Calculated properties

| formula | symmetry | case | theory | remark | result | experiment |
|---|---|---|---|---|---|---|
| ordered W<sub>0.5</sub>Mo<sub>0.5</sub>S<sub>2</sub> | P-3m1 | - | rVV10 | - | C<sub>33</sub> 57.03 GPa; C<sub>44</sub> 14.06 GPa; Hill-averaged Poisson ratio 0.238 | - |
| In3AlN4 | P3m1 | - | PBEsol | - | C<sub>33</sub> 273.8 GPa; C<sub>44</sub> 52.25 GPa; Hill-averaged Poisson ratio 0.318; Vickers hardness H<sub>V</sub> from an empirical formula 9.230 GPa; polycrystalline longitudinal sound velocity 6.058 km/s; v<sub>t</sub> (polycrystal) 3.127 km/s | - |
| Ga2PAs | P3m1 | - | LDA | - | C<sub>33</sub> 182.6 GPa; C<sub>44</sub> 40.16 GPa; Hill-averaged Poisson ratio 0.246; Vickers hardness H<sub>V</sub> from an empirical formula 7.544 GPa; polycrystalline longitudinal sound velocity 5.507 km/s; v<sub>t</sub> (polycrystal) 3.195 km/s | - |
| wurtzite AlN | - | - | PBEsol | - | C<sub>33</sub> 353.3 GPa; C<sub>44</sub> 111.0 GPa; Hill-averaged Poisson ratio 0.252; Vickers hardness H<sub>V</sub> from an empirical formula 17.98 GPa; polycrystalline longitudinal sound velocity 10.51 km/s; v<sub>t</sub> (polycrystal) 6.050 km/s | C33 = 389 GPa (wurtzite, 298 K), C44 = 124 GPa (wurtzite), Poisson's ratio = 0.25 (hexagonal, ceramic), Knoop hardness = 1200 kgf/mm² (wurtzite, 300 K), longitudinal speed of sound = 10.45 km/s (ceramic, sintered, 4-6 um grains, 1-2% voids), transverse speed of sound = 6.27 km/s (ceramic, density 3.23 g/cm3) |
| ordered Sc<sub>0.5</sub>In<sub>0.5</sub>N | P4/mmm | - | PBEsol | - | C<sub>33</sub> 310.7 GPa; C<sub>44</sub> 129.1 GPa; Hill-averaged Poisson ratio 0.242; polycrystalline longitudinal sound velocity 7.377 km/s; v<sub>t</sub> (polycrystal) 4.301 km/s; elastic Debye temperature θ<sub>D</sub> 621.5 K | - |
| KMgSb | P4/nmm | - | r2SCAN | - | C<sub>33</sub> 38.42 GPa; C<sub>44</sub> 11.83 GPa; Hill-averaged Poisson ratio 0.238; polycrystalline longitudinal sound velocity 3.819 km/s; v<sub>t</sub> (polycrystal) 2.240 km/s; elastic Debye temperature θ<sub>D</sub> 233.0 K | - |
| α-PbO | P4/nmm | - | LDA | - | C<sub>33</sub> 21.03 GPa; C<sub>44</sub> 17.72 GPa; Hill-averaged Poisson ratio 0.303 | - |
| LaZnPO | P4/nmm | - | PBE | - | C<sub>33</sub> 98.93 GPa; C<sub>44</sub> 29.22 GPa; Hill-averaged Poisson ratio 0.269; polycrystalline longitudinal sound velocity 4.706 km/s; v<sub>t</sub> (polycrystal) 2.644 km/s; elastic Debye temperature θ<sub>D</sub> 332.3 K | - |
| KScNb2O6 | P4/mmm | - | PBEsol | - | C<sub>33</sub> 438.2 GPa; C<sub>44</sub> 8.80 GPa; Hill-averaged Poisson ratio 0.393 | - |
| Al<sub>4</sub>PBi<sub>2</sub>Sb | P3m1 | - | r2SCAN | - | C<sub>33</sub> 119.0 GPa; C<sub>44</sub> 24.13 GPa; Hill-averaged Poisson ratio 0.269; polycrystalline longitudinal sound velocity 4.353 km/s; v<sub>t</sub> (polycrystal) 2.448 km/s; elastic Debye temperature θ<sub>D</sub> 265.6 K | - |
| ordered Si<sub>0.5</sub>Ge<sub>0.5</sub> | P3m1 | - | RPBE | - | C<sub>33</sub> 164.5 GPa; C<sub>44</sub> 47.42 GPa | - |
| In<sub>2</sub>AlSb<sub>3</sub> | I-4m2 | - | LDA | - | C<sub>33</sub> 71.43 GPa; C<sub>44</sub> 32.13 GPa; Hill-averaged Poisson ratio 0.286; Vickers hardness H<sub>V</sub> from an empirical formula 3.770 GPa; polycrystalline longitudinal sound velocity 3.942 km/s; v<sub>t</sub> (polycrystal) 2.159 km/s | - |
| ordered Ga<sub>0.5</sub>Al<sub>0.5</sub>P | P3m1 | - | r2SCAN | - | C<sub>33</sub> 193.5 GPa; C<sub>44</sub> 43.27 GPa; Hill-averaged Poisson ratio 0.251; Vickers hardness H<sub>V</sub> from an empirical formula 8.034 GPa; polycrystalline longitudinal sound velocity 7.042 km/s; v<sub>t</sub> (polycrystal) 4.062 km/s | - |
| GaAlAsSb | P3m1 | - | PBE | - | C<sub>33</sub> 119.0 GPa; C<sub>44</sub> 26.70 GPa; Hill-averaged Poisson ratio 0.247; Vickers hardness H<sub>V</sub> from an empirical formula 5.023 GPa; polycrystalline longitudinal sound velocity 4.658 km/s; v<sub>t</sub> (polycrystal) 2.700 km/s | - |
| Mg<sub>2</sub>PBr | R3m | - | PBE+D3(BJ) | - | C<sub>33</sub> 36.48 GPa; C<sub>44</sub> 8.24 GPa; Hill-averaged Poisson ratio 0.341 | - |
| Mg<sub>5</sub>ZnS<sub>6</sub> | P4/mmm | - | PBEsol | - | C<sub>33</sub> 154.7 GPa; C<sub>44</sub> 54.15 GPa | - |
| CaMg2Sb2 | P-3m1 | on the lattice of CaMg2Bi2 | PBEsol | - | C<sub>33</sub> 58.29 GPa; C<sub>44</sub> 24.40 GPa; Hill-averaged Poisson ratio 0.209; polycrystalline longitudinal sound velocity 4.192 km/s; v<sub>t</sub> (polycrystal) 2.543 km/s; elastic Debye temperature θ<sub>D</sub> 270.8 K | unstrained CaMg2Sb2 (P-3m1): longitudinal speed of sound = 4.33 km/s (polycrystal), transverse speed of sound = 2.716 km/s (polycrystal) |
| KLaZrO<sub>4</sub> | P4/nmm | - | PBEsol | - | C<sub>33</sub> 125.9 GPa; C<sub>44</sub> 36.59 GPa; Hill-averaged Poisson ratio 0.302; polycrystalline longitudinal sound velocity 5.387 km/s; v<sub>t</sub> (polycrystal) 2.869 km/s; elastic Debye temperature θ<sub>D</sub> 381.5 K | - |
| ordered Zr<sub>0.5</sub>Ti<sub>0.5</sub>N | P4/mmm | - | LDA | doubtful | C<sub>33</sub> 635.1 GPa | - |
| Rb<sub>3</sub>As<sub>5</sub>O<sub>9</sub> | P31m | - | PBEsol | - | C<sub>33</sub> 27.18 GPa; C<sub>44</sub> 0.75 GPa; Hill-averaged Poisson ratio 0.369 | - |
| 2H-SiC | - | - | r2SCAN | - | C<sub>33</sub> 577.5 GPa; C<sub>44</sub> 165.7 GPa; Hill-averaged Poisson ratio 0.157; Vickers hardness H<sub>V</sub> from an empirical formula 30.57 GPa; polycrystalline longitudinal sound velocity 12.43 km/s; v<sub>t</sub> (polycrystal) 7.925 km/s | SiC (6H with 29% 4H, P63mc): Vickers hardness = 25.6 GPa (ceramic, 298 K, hot pressed at 2200 C with 0.5 wt% B4C and 2 wt% C, density 3.20 g/cm3); SiC (phase not stated): longitudinal speed of sound = 12000 m/s (ceramic, sintered), transverse speed of sound = 7640 m/s, or 7.64 km/s (ceramic, density 3.1 g/cm3, acoustic microscopy pulse echo); SiC (α, P63mc): Poisson's ratio = 0.142 (ceramic, 298 K, sintered) |
| ordered Cd<sub>0.5</sub>Zn<sub>0.5</sub>Se | P-4m2 | - | LDA | - | C<sub>33</sub> 85.71 GPa; C<sub>44</sub> 31.57 GPa; Hill-averaged Poisson ratio 0.344; polycrystalline longitudinal sound velocity 4.055 km/s; v<sub>t</sub> (polycrystal) 1.977 km/s; elastic Debye temperature θ<sub>D</sub> 228.9 K | - |
| WSSe | P-3m1 | - | PBE+D3(BJ) | - | C<sub>33</sub> 67.76 GPa; C<sub>44</sub> 21.69 GPa; Hill-averaged Poisson ratio 0.198 | - |
| ordered Sc<sub>0.6</sub>In<sub>0.4</sub>N | I4/mmm | - | PBE | - | C<sub>33</sub> 292.7 GPa; C<sub>44</sub> 135.1 GPa | - |
| Sc<sub>2</sub>O<sub>2</sub>Te | I4/mmm | - | RPBE | - | C<sub>33</sub> 132.9 GPa; C<sub>44</sub> 14.97 GPa; Hill-averaged Poisson ratio 0.304; polycrystalline longitudinal sound velocity 5.224 km/s; v<sub>t</sub> (polycrystal) 2.773 km/s; elastic Debye temperature θ<sub>D</sub> 358.6 K | - |
| wurtzite AlP | P6<sub>3</sub>mc | - | LDA | - | C<sub>33</sub> 181.3 GPa; C<sub>44</sub> 38.77 GPa | - |
| CdBrI | P-4m2 | - | PBE+D3(BJ) | - | C<sub>33</sub> 13.95 GPa; C<sub>44</sub> 6.72 GPa | - |
| ThRu<sub>2</sub>Ge<sub>2</sub> | I4/mmm | - | r2SCAN | - | C<sub>33</sub> 252.1 GPa; C<sub>44</sub> 76.58 GPa; Hill-averaged Poisson ratio 0.294; polycrystalline longitudinal sound velocity 5.025 km/s; v<sub>t</sub> (polycrystal) 2.713 km/s; elastic Debye temperature θ<sub>D</sub> 342.6 K | - |
| Pb<sub>3</sub>SeTe<sub>2</sub> | P-6m2 | using the Ca<sub>3</sub>SeTe<sub>2</sub> cell parameters | PBEsol | - | C<sub>33</sub> 106.1 GPa; C<sub>44</sub> 45.61 GPa | - |
| NiIn3 | P4/mmm | - | PBE | - | C<sub>33</sub> 74.63 GPa; C<sub>44</sub> 3.25 GPa; isotropically averaged Drude plasma energy 6.893 eV; basal-plane Drude plasma energy ħω_p 7.115 eV; ω<sub>p</sub> ∥ c 6.427 eV; direction-averaged ρλ 9.912 10⁻¹⁶ Ω m² | - |
| YPbPS | P4/mmm | - | vdW-DF-cx | - | C<sub>33</sub> 173.3 GPa; C<sub>44</sub> 24.32 GPa; Hill-averaged Poisson ratio 0.260; polycrystalline longitudinal sound velocity 4.659 km/s; v<sub>t</sub> (polycrystal) 2.653 km/s; elastic Debye temperature θ<sub>D</sub> 303.8 K | - |
| Al<sub>4</sub>NP<sub>3</sub> | R3m | using the Ga<sub>4</sub>NP<sub>3</sub> cell parameters | PBE | - | C<sub>33</sub> 194.1 GPa; C<sub>44</sub> 41.81 GPa | - |